DFT results

Mg2Fe (Cmcm)
functional: r2SCAN
formation energy: 0.21 eV per atom

CrLaO3 (R-3c)
functional: r2SCAN
remark: not the ground state
formation energy: -3.17 eV per atom
experimental value: CrLaO3 (Pnma): formation enthalpy -1536 kJ/mol (298.15 K, from solid-state cell emf measured at 875-1175 K)